Formula & Space group & Case & experiment & Theory & Average volume per atom [Å3/atom] \\
\hline
C49 Si$_2$Ti & Cmcm, no. 63 & -1% biaxial strain parallel to (100) & unstrained Si2Ti (Fddd): volume 14.14 Å³/atom (diffraction) & OFR2 & 13.9 \\